Simulation summary

1. ScMo₂O₆ [P2₁/c]: HSE06 calculated bandgap 0.00 eV
2. CaSeO₄ [Pbcn]: HSE06 calculated bandgap 4.25 eV
3. Ba₅Bi₂O₂ [Ima2]: r2SCAN calculated bandgap 1.29 eV
4. Pb(HCO₂)₂ [P2₁2₁2₁]: HSE06 calculated bandgap 5.21 eV
5. FePtO₄ [Cmmm]: r²SCAN+U calculated bandgap 0.00 eV
6. Ga3O3N [R-3m]: HSE06 calculated bandgap 3.39 eV
7. tetragonal LaVO₄ [I4₁/amd]: DD-r²SCANH with spin-orbit coupling calculated bandgap 5.65 eV [experimental value: LaVO4 (monoclinic monazite, P21/c): band gap 3.5 eV (powder)]
8. NiFeNbO₄F₂ [Pm]: r²SCAN+U calculated bandgap 2.33 eV
9. ordered In₀.₇₅Al₀.₂₅Bi [P4̄3m]: r²SCAN+rVV10 calculated bandgap 0.00 eV
10. Bi₃InS₆ [P2₁/m]: r²SCAN+rVV10 calculated bandgap 1.45 eV
11. Co(C₆H₆O₂N₄S)₂(NO₃)₂ [P1̄]: HSE06 calculated bandgap 4.30 eV
12. Ga₂AlAsSe₃ [Cm]: HSE06 calculated bandgap 1.28 eV
13. Rb₂MgTe₂ [Ibam]: HSE06 calculated bandgap 3.09 eV
14. CaGeO₃ wollastonite [P1̄]: HSE06 calculated bandgap 5.37 eV
15. Sc2S3-type Lu₂Se₃: G0W0 with spin-orbit coupling calculated bandgap 2.51 eV
16. Ba₃Lu₂O₆ [Cmce]: HSE06 calculated bandgap 3.87 eV
17. Th₃N₄ [R3̄m]: DD-r²SCANH with spin-orbit coupling calculated bandgap 2.46 eV [experimental value: band gap 1.7 eV]
18. Zn2Ge3O8 [P4332]: G0W0 with spin-orbit coupling calculated bandgap 5.25 eV
19. CdSnP₂ chalcopyrite: r²SCANh calculated bandgap 1.28 eV [experimental value: band gap 1.17 eV (chalcopyrite, 298 K, direct)]
20. Ra₂CuScO₄ [P4/mmm]: r2SCAN calculated bandgap 2.62 eV
21. Ba₃Sc₄O₉ [R3̄]: HSE06 calculated bandgap 5.19 eV
22. Sc6RuTe2 [P-62m]: r2SCAN calculated bandgap 0.00 eV
23. ordered FeGe₀.₅Si₀.₅ [P4/mmm]: r2SCAN calculated bandgap 0.00 eV
24. BiClF₂ [Cmcm]: HSE06 calculated bandgap 4.54 eV